Computed values

With GGA-PBE, we obtain for anti-NiAs-type NbN (biaxially strained by +0.5% in the (0001) plane) a min. optical phonon freq. at Γ (imag. as negative) of 159.4 1/cm.

With GGA-PBEsol, we obtain for BaBiO2I (Cmcm) a volume per atom of 24.5 Å³ per atom. In the lab, it shows a volume of 24.69 Å³/atom (diffraction).

Calculations on ZrCrN2 (P4/mmm, #123) (fixed ZrTiN2 cell) with r²SCAN (remark: without LO-TO splitting) yield a highest optical phonon frequency at Γ of 561 1/cm.

Calculations on GaAlO3 (R3) with PBE+D3 yield an electron band mass of 0.33 mₑ.

Calculations on In2Al2P3Sb (Cmm2) with GGA-PBEsol yield an electron band mass of 0.14 mₑ.

With GGA-PBE, we obtain for WGeSi (Cmmm, #65) (ε_biax = +2.4% in the (001) plane, all other strains zero) a mean nearest-neighbour (NN) spacing of 2.673 angstrom, a shortest Si nearest-neighbour distance of 2.638 angstrom and a longest Si bond length in the first coordination shell of 2.816 angstrom.

Calculations on Mg2CdZn3O6 (P3m1, #156) (biaxially strained by +1% in the (0001) plane) with HSE06@PBE yield a calculated Eg of 1.94 eV.

With PBE+U, we obtain for AgV2F7 (C2/c, #15) an E_f of -2.83 eV atom⁻¹.

Calculations on SnSSe (P3m1, #156) (fixed ZrSSe cell) with GW (G₀W₀@PBEsol) yield a calculated Eg of 1.22 eV. Experimentally, SnSSe (alloy, P-3m1) has a band gap of 1.59 eV (nanostructure, diffuse reflectance).

With r²SCAN, we obtain for LiBS2 (P3m1) (-1% uniaxial strain along [0001]) a hole eff. mass (directional harmonic avg.) of 0.906 mₑ.

Calculations on LaScSi2O7 (C2, #5) with PBE0 yield a calculated Eg of 7.27 eV.

Calculations on Na4MnN2S (P4/mmm, #123) (under 1.5 GPa) with GGA-PBEsol yield a DOS near EF (about ±0.2 eV) of 0.221 states/eV per atom.

With LAK, we obtain for Mn2SnTiO6 (R3, #146) a calculated Eg of 1.10 eV.

With PET-OMat-S (machine-learned potential), we obtain for wurtzite InP (ε_[0001] = +3%, uniaxial) an E(ε) − E(0) of 7.865 meV/atom and a σ (uniaxial, tension positive) of 3.147 GPa.

With MACE-MPA-0 (machine-learned potential), we obtain for ordered Sn0.25Si0.75S2 (Pmmm, #47) an E_f of -0.19 eV atom⁻¹.

Calculations on Pb2TiSnO6 (Pmm2, #25) (sheared by +3.6% between the [010] and [001] axes) with GGA-PBEsol (remark: doubtful) yield a hole eff. mass (directional harmonic avg.) of 0.647 mₑ.

With GGA-PBE, we obtain for CoNiF4 (Cmmm, #65) (biaxially strained by +3.6% in the (001) plane) a largest single-site spin moment (m_max) of 2.517 μB, an E(ε) − E(0) of 12.64 meV/atom and a mean in-plane normal stress in the tension-positive convention of 4.561 GPa.

With vdW-DF-cx, we obtain for W2NbVS8 (Pmm2) (remark: doubtful) a DOS near EF (about ±0.4 eV) of 0.444 states/eV per atom.

With PBE+D3(BJ), we obtain for NbW3S7Se (Pm, #6) (biaxially strained by -2% in the (001) plane) an E(ε) − E(0) of 12.88 meV/atom and a mean in-plane normal stress in the tension-positive convention of -5.899 GPa.

Calculations on ordered Al0.75In0.25As (P-43m, #215) with GW (G₀W₀@PBE) yield a calculated smallest valence-to-conduction band gap at the same k-point of 1.868 eV.

With GGA-PBEsol, we obtain for HFeO2 (P-1, #2) (under 4 GPa) a longest H bond length in the first coordination shell of 1.201 angstrom and a change in cell volume of -2.542 %.

Calculations on ScLuO3 (P3m1, #156) with GGA-PBEsol yield a hole eff. mass (directional harmonic avg.) of 0.838 mₑ.

With GGA-PBEsol, we obtain for V2Se5 (I4/mmm) (at 1.5 GPa) a change in cell volume of -3.181 %.

With GGA-PBE, we obtain for half-Heusler LuNiBi (F-43m, #216) (remark: doubtful: the gap is so narrow that the bands may be crossed or inverted) a calculated smallest valence-to-conduction band gap at the same k-point of 0.311 eV.

With rigid-ion Morse (force field), we obtain for ordered Sn0.5Ge0.5O2 (I-4m2, #119) (ε_[001] = -1.2%, uniaxial) a volume per atom of 11.6 Å³ per atom.

Calculations on TlSe-type TlInTe2 (fixed TlInSe2 cell) with HSE yield a calculated smallest valence-to-conduction band gap at the same k-point of 0.543 eV.

With GGA-PBEsol, we obtain for Ba2ZrHfO6 (Fm-3m, #225) an electron band mass of 0.48 mₑ.

With PBEsol+U, we obtain for tetragonal PbTiO3 (P4mm, #99) (ε_biax = +2.4% in the (001) plane, all other strains zero) a calculated Eg of 2.20 eV.

Calculations on a two-dimensional crystal of ZnGeBr6 with GGA-PBEsol yield an ionization energy of 6.88 eV.

Calculations on Co3NiSi8 (R-3m, #166) (biaxially strained by -3% in the (0001) plane) with WC yield a DOS near EF (about ±0.4 eV) of 0.257 states/eV per atom.

Calculations on ScN (Fm-3m, #225) (fixed InN cell) with rev-vdW-DF2 yield a GH of 103.2 GPa, an E_VRH of 234.2 GPa, a C11 of 186.6 GPa, a C12 of 67.02 GPa and a C44 of 148.8 GPa.

With DFT-LDA, we obtain for c-BN a GH of 405.2 GPa, an E_VRH of 905.3 GPa, a C11 of 820.6 GPa, a C12 of 180.7 GPa and a C44 of 474.7 GPa. As measured, BN (F-43m) has a shear modulus of 409 GPa (cubic, isotropic average), a Young's modulus of 850 GPa (cubic, polycrystal, bulk, 100 nm indent depth, nanoindentation), a C11 of 820 GPa (cubic (c-BN)), a C12 of 190 GPa (cubic (c-BN)) and a C44 of 480 GPa.